Computed values

compound; space group; case; method; volume [Å³ per atom]; experiment
orthorhombic NbW3O8; C222; -; PBEsol; 10.9; -
monoclinic TaW3GeSi7; Cm; +1.5% [010] uniaxial strain; PBE; 14.2; -
trigonal ordered Sn0.75Si0.25; P3m1; -; PBE; 32.2; -
tetragonal ordered AlP0.4As0.6; I-4m2; -2% [100] uniaxial strain; MACE-MPA-0 (machine-learned potential); 22.1; -
cubic YGa3; Pm-3m; -; PBE; 19.6; -
orthorhombic BaCuO2; Cmcm; -; r2SCAN; 16.5; -
rock-salt RbCl; Fm-3m; -; r2SCAN; 36.1; volume 35.60 Å³/atom (diffraction)
BePr3PSe4; P-43m; at 1 GPa; MACE-MPA-0 (machine-learned potential); 27.6; -
In3Ga2P3As2; R3m; -; PBEsol; 24.3; -
cubic Rb2InCuCl6; Fm-3m; -; PET-OMat-S (machine-learned potential); 26.8; -
Y2CoAgBi2; R3m; +1% biaxial strain in the (0001) plane; PBEsol; 23.8; -
cubic ordered Mg1.5Zn1.5P2; P-43m; -; PBE; 19.9; -